crystal; symmetry; case; functional; remark; result; observed
Y2Mn2O7; Fd-3m; -; r2SCAN+U; -; "crystal density 5.45 g/cm^3; energy above the convex hull of competing phases -53 meV atom⁻¹"; -
Li5Mn6O12; No. 1; -; Boltzmann equation in the hybrid HSE06; -; mean phonon Γ/ω (HSE06, 300 K) 9.0 %; -
BaZn2O3; No. 71; -; HSE; -; calculated direct gap Eg^dir 3.76 eV; -
ordered Mg0.25Zn0.75Se; No. 121; -; G0W0@r2SCAN; -; calculated smallest vertical QP gap minus fundamental QP gap (G₀W₀ without e–h interaction) 0.00 eV; -
Ag2BeSiS4; No. 82; -; r²SCAN; -; r2SCAN Boltzmann-transport lattice thermal conductivity κl along the best-conducting direction at 300 K 1.50 W/m-K; -
Ti2GeN; No. 194; -; GGA-PBEsol; -; volume per atom 12.5 A^3/atom; -
LiZr3In4; No. 123; -; GGA-PBEsol; -; volume per atom 20.3 A^3/atom; -
SrCuAs; No. 194; -; phonons at Γ and the response to a field (r2SCAN); -; "static dielectric constant used in AMSET 18.3; effective polar phonon frequency in energy units 23 meV"; -
CdHfO3; R-3; temperature: 300; HSE; -; κL,c (300 K, BTE, HSE06) 5.03 W/m-K; -
calcite-type VBO3; -; -; r²SCAN; -; volume per atom 8.9 A^3/atom; volume = 8.64 Å³/atom (diffraction)
Ag2In2Te3S; No. 5; temperature: 300, mass of: Ag, mass: 63.5; Boltzmann equation in r2SCAN+rVV10, with Ag's mass set to 63.5; -; "relative coherence contribution to the lattice thermal conductivity at 300 K (BTE, r2SCAN, one element's mass changed) 10.16 %; 4-phonon to total scattering rate ratio τ_4ph⁻¹/τ_tot⁻¹ for heat-carrying modes with one element's mass rescaled (phonon BTE, r2SCAN, 300 K) 29.7 %; phonon MFP at 50% κL accumulation at 300 K from the r2SCAN BTE with the atomic mass of one element modified 21.5 nm; κph,a (300 K, r2SCAN BTE, modified mass for one atomic species) 1.05 W/m-K; b-axis lattice thermal conductivity at 300 K (BTE, r2SCAN) with the atomic mass of one element changed 1.11 W/m-K; lattice thermal conductivity along the c axis at 300 K (BTE, r2SCAN, one element's mass modified) 0.95 W/m-K"; -
Ag2CdSnTe4; No. 82; -; HSEsol; -; net magnetization 0.00 μB per atom; -
Ba4Cu3Mn2O4S4; No. 72; (013) surface plane; r²SCAN; -; surface energy 0.71 J m⁻²; -
wolframite-type MnMoO4; -; (010) surface plane; r2SCAN+U; -; ionization potential 6.06 eV; -
As2S5; No. 14; -; evGW0; -; calculated band gap Eg 3.53 eV; As2S5 (amorphous): optical gap = 2.2 eV (optical absorption edge)
MgIr2; Cmcm; -; r2SCAN+rVV10, from the Fermi surface; -; directionally averaged Drude plasma energy 3.75 eV; -
AlICl2; No. 12; (110) surface plane, same facet, different termination; r2SCAN+rVV10; perhaps lowered by a distortion; surface energy 0.18 J m⁻²; -
P4O3; No. 62; -; HSE06+D3; -; net magnetization 0.00 μB per atom; -
Zn5SeS4; I-4m2; -; r2SCANh; -; calculated band gap Eg 3.07 eV; -
Li2PbGeS4; I-42m; -; Boltzmann equation in r2SCAN+rVV10; -; "wave-like tunneling fraction of the lattice thermal conductivity at 300 K from the Boltzmann transport equation with r2SCAN 27.95 %; lattice thermal conductivity anisotropy ratio κ_max/κ_min at 300 K (BTE, r2SCAN) 1.27; r2SCAN BTE phonon thermal conductivity κph in the direction of poorest heat conduction at 300 K 0.75 W/m-K; mean phonon Γ/ω at 300 K (r2SCAN BTE) 6.78 %; orientation-averaged phonon thermal conductivity at 300 K from r²SCAN Boltzmann transport calculations 0.88 W/m-K"; -
Sc6NbO12; No. 148; -; r²SCAN; -; formation energy from the elements -3.53 eV atom⁻¹; -
ScRuGe; No. 189; -; r2SCAN, from the optical spectrum; -; ħω_p (Drude) 2.86 eV; -
Cd2Sn3O8; No. 12; -; r²SCAN; -; volume per atom 13.6 A^3/atom; -
MoP2; No. 36; -; phonons alone in r2SCAN, at 300 K; -; mean free path of conduction electrons at 300 K with the r2SCAN meta-GGA 16.7 nm; -
GaSiO3; No. 162; -; r²SCAN; -; "crystal density 4.21 g/cm^3; energy above the convex hull of competing phases 236 meV atom⁻¹; cohesive energy per atom 5.46 eV atom⁻¹"; -
MgCd2S3; Cmc21; -; HSE; -; "calculated direct gap Eg^dir 2.98 eV; calculated SOC-corrected band gap 2.96 eV"; -
Nb3Si2; No. 127; -; r²SCAN; -; "ratio of the two largest principal plasma energies (smaller/larger) 1; flat-surface absorptance averaged over the solar spectrum 43 %; light transmittance τv of a layer of thickness 10 nm under daylight illumination 24 %; LSPR quality factor −ε′/ε″ (λ = 555 nm) 0.00; reflectance at 555 nm 51 %; reflectivity difference ΔR between polarisations at λ = 555 nm 1 points"; -
LaCu; No. 62; -; r²SCAN; -; net magnetization 0.00 μB per atom; -
Zr8O3N; No. 10; (010) surface plane; r²SCAN; -; surface energy 1.83 J m⁻²; -
Sc9Cd3O2; No. 164; -; r²SCAN; -; "crystal density 4.84 g/cm^3; energy above the convex hull of competing phases 32 meV atom⁻¹; cohesive energy per atom 4.33 eV atom⁻¹; electronic density of states at the Fermi level N(EF) 0.76 per eV per atom"; -
Mg2CdIn5; No. 55; -; r2SCAN with the coupling to phonons; -; electronic heat capacity coefficient calculated with r2SCAN, after any correction for spin-orbit interaction 12.03 mJ/(mol K²); -
Ti2TcCo; No. 225; -; r2SCAN+DMFT at 600 K with a fixed double counting, paramagnetic, with an assumed rate for phonons; with mostly assumed scattering; "DMFT resistivity at 600 K 47 μΩ·cm; thermopower at 600 K from DMFT 26.5 μV/K"; -